## stibioclaudetite (SbAsO<sub>3</sub>)
HSE06+D3 results
formation energy: -1.26 eV per atom

## TaGaSi in Fdd2
r2SCAN results
formation energy: -0.31 eV per atom

## Na<sub>2</sub>Ga(SO<sub>4</sub>)F<sub>3</sub> in Pbcn
r2SCAN results
formation energy: -2.33 eV per atom

## ordered Fe<sub>3</sub>Sn<sub>0.5</sub>Si<sub>0.5</sub> in P4/mmm
r2SCAN results
formation energy: -0.03 eV per atom

## HfPt5Al2 in I4/mmm
r2SCAN results
formation energy: -1.11 eV per atom

## Lu<sub>3</sub>HfV<sub>4</sub>O<sub>12</sub> in P2<sub>1</sub>/m
r2SCAN results
formation energy: -3.23 eV per atom

## Fe<sub>2</sub>SiB<sub>2</sub> in P4/mbm
r2SCAN results
formation energy: -0.11 eV per atom

## NaSn<sub>6</sub>Ge<sub>24</sub>MoTe<sub>32</sub> in Cm
r²SCAN+rVV10 results
formation energy: -0.08 eV per atom

## Cs2PtGe2 in Cmcm
r²SCAN+rVV10 results
formation energy: -0.22 eV per atom

## Rb2CaHgF6 in P21/c
r2SCAN results
formation energy: -2.94 eV per atom

## infinite-layer BaFeO<sub>2</sub>
r²SCAN+U results
formation energy: -2.21 eV per atom

## CuPt-ordered In<sub>0.5</sub>Ga<sub>0.5</sub>P
r2SCAN results
formation energy: -0.41 eV per atom

## Fe<sub>4</sub>Co<sub>3</sub>Pt in R-3m
r2SCAN results
formation energy: -0.19 eV per atom

## Ge2WO2F6 in Pc
r²SCAN+rVV10 results
formation energy: -2.39 eV per atom

## WSi2O6 in C2/c
r²SCAN+U results
formation energy: -2.66 eV per atom

## Cs2BaSc9Hf6N18 in P-31m
r2SCAN results
formation energy: -1.84 eV per atom

## WO2 in P21
r²SCAN+U results
formation energy: -1.91 eV per atom
measured: WO2 (P21/c): formation enthalpy = -589.6 kJ/mol (298 K, Kubaschewski thermochemical tables)

## ScIr<sub>3</sub>Sn<sub>2</sub> in P-6m2
r2SCAN results
formation energy: -0.39 eV per atom

## Hf<sub>4</sub>C<sub>3</sub>O in Cmmm
r2SCAN results
formation energy: -1.56 eV per atom

## Na2Sr4CuZn3AlSi5 in R3m
r²SCAN+rVV10 results
formation energy: -0.37 eV per atom

## Ag<sub>3</sub>VTe<sub>4</sub> in P-43m
r²SCAN+rVV10 results
formation energy: -0.15 eV per atom

## Sr8Ca7CrO16 in Cm
r²SCAN0 results
formation energy: -2.96 eV per atom

## LiScAg<sub>2</sub> in Fm-3m
r2SCAN results
formation energy: -0.17 eV per atom

## 33R-SiC in R3m
HSE06 results
formation energy: -0.27 eV per atom
measured: SiC (3C, F-43m): formation enthalpy = -62.7 kJ/mol, or -0.325 eV/atom (298 K)